Calculated properties

## barium aluminum carbide (BaAl2C2) (space group P-3m1, no. 164), (0001) slab
r²SCAN results
surface energy per unit area: 0.73 J/m^2

## Zr2AlSiSe2 (space group P-4m2, no. 115)
a learned potential, on a structure that the potential relaxed and DFT didn't results
mean atomic volume of the structure optimised with a machine-learned potential and not with DFT: 18.64 Å³/atom
MLIP formation energy (MLIP-relaxed structure, no DFT relaxation): -1.142 eV/atom
ΔE_MLIP vs. competing phases (MLIP-relaxed, not DFT-relaxed): 26 meV atom⁻¹

## anatase-type ZrO2 (space group I41/amd)
GGA-PBEsol results
net magnetic moment μ: 0.00 μB/atom

## LiTlAgInS4 (space group I-4)
DD-r2SCANH with spin-orbit coupling results
DD-r2SCANH minimum direct gap minus fundamental gap: 0.00 eV

## LaPt2Al (space group P63/mmc), (0001) surface, another cut
r²SCAN results
surface energy per unit area: 1.37 J/m^2

## tantalum chromium carbide (Ta3CrC4) (space group R-3m, no. 166)
r²SCAN results
mass per unit volume: 12.53 g/cm3
energy relative to competing phases: 19 meV atom⁻¹
E_coh: 7.69 eV/atom
DOS at the Fermi level: 0.31 per eV per atom

## Cu2Mg2Sr2BaP4 (space group P-3, no. 147), (11-23) slab
r²SCAN results
surface energy per unit area: 0.71 J/m^2

## MgCO3 (space group Pnma), (001) surface, atoms: as cut
r2SCAN+rVV10 results
semilocal IP: 9.23 eV
semi-local DFT electron affinity (EA): 4.08 eV

## rubidium copper tantalum selenide (RbCu2TaSe4) (space group Ama2, no. 40)
r2SCAN+rVV10 results
net magnetic moment μ: 0.00 μB/atom

## La2CsSbS2 (space group P-3m1, no. 164), (01-13) slab
r2SCAN+rVV10 results
surface energy per unit area: 0.52 J/m^2

## W7Ca8TeO32 (space group P-4, no. 81)
r²SCAN results
volume per atom: 13.0 Å³/atom

## thallium aluminum oxide (TlAlO2) (space group Pna21, no. 33), (011) slab
r²SCAN results
surface energy per unit area: 0.81 J/m^2

## Zr2SiN4 (space group Fd-3m, no. 227)
r²SCAN results
net magnetic moment μ: 0.00 μB/atom

## Cr2GeC MAX phase (space group P63/mmc)
r²SCAN results
heat of formation: -0.04 eV/atom

## uranium scandium carbide (USc6C6) (space group R-3, no. 148)
HSE06 results
calculated smallest direct band-gap energy E_g,dir: 0.83 eV

## Mg2S2Cl3 (space group P-1, no. 2)
r²SCAN results
volume per atom: 25.6 Å³/atom

## CsCuTe (space group R-3)
r²SCAN results
net magnetic moment μ: 0.00 μB/atom

## gadolinium zirconium niobium oxide (GdZr6NbO16) (space group P1, no. 1)
r²SCAN results
volume per atom: 11.9 Å³/atom

## lithium indium nitride (Li6InN3) (space group P-1, no. 2)
r²SCAN results
shear modulus G: 48 GPa
modulus of elasticity in tension: 121 GPa

## NaTeOF5 (sodium teflate) (space group P4/n, no. 85)
r2SCAN+rVV10 results
heat of formation: -2.17 eV/atom

## A15 Nb3Ge (space group Pm-3n), (310) surface
r²SCAN results
surface energy per unit area: 2.16 J/m^2

## barium palladium aluminum silicide (BaPd4AlSi2) (space group P4/mmm, no. 123), (001) slab
r²SCAN results
work function Φ: 1.46 eV

## NiGe2 (nickel digermanide) (space group Pnnm, no. 58), (011) slab, non-spin-polarized
r²SCAN results
surface energy per unit area: 0.92 J/m^2

## CaSiF6 (calcium hexafluorosilicate) (space group P-31c, no. 163)
a hybrid's calculation of manganese's light (HSE06 ΔSCF on r2SCAN+U's structure, scaled to measurement) results
Mn²⁺ emission energy: 2.48 eV

## TaCaSbO6 (space group Pna21, no. 33), (010) slab
r²SCAN results
valence band maximum below the vacuum level: 6.86 eV

## pure-silica chabazite (SiO2) (space group R-3m, no. 166), (10-11) slab
r2SCAN+rVV10 results
surface energy per unit area: 1.04 J/m^2
expt.: SiO2 (quartz, P3121): surface energy 0.5 J/m² ((10-11) face, 77 K)

## iron aluminum silicide (Fe3Al2Si3) (space group P-1, no. 2), (10-1) slab, non-spin-polarized
r²SCAN results
surface energy per unit area: 2.04 J/m^2

## Mn-Al compound Mn3Al4 (space group Immm, no. 71)
r²SCAN results
volume per atom: 14.4 Å³/atom

## Zn2O(SeO3) (space group P213)
r²SCAN results
volume per atom: 13.1 Å³/atom

## SnGaInHgP4 (space group I-4, no. 82)
r2SCAN+rVV10 results
shallow-donor binding energy in the hydrogenic effective-mass approximation: 4.1 meV
effective donor Bohr radius a_D: 119.5 Å
total (electronic + ionic) dielectric constant ε_0 for screening of a point charge: 14.7

## La4IrCu2Si3HI (space group P3m1)
r²SCAN results
⟨γ⟩_Wulff: 0.57 J/m^2
area fraction of the dominant facet family in the Wulff shape: 61 %
Wulff shape flatness: 3.42
Wulff shape elongation: 1
particle sphericity from the Wulff construction: 0.72
E_f of a 5 nm nanoparticle: -0.749 eV/atom

## hafnium telluride (Hf4Te5) (space group Pmmn, no. 59)
r2SCAN+rVV10 results
mass per unit volume: 9.00 g/cm3
E_coh: 5.13 eV/atom
DOS at the Fermi level: 0.448 per eV per atom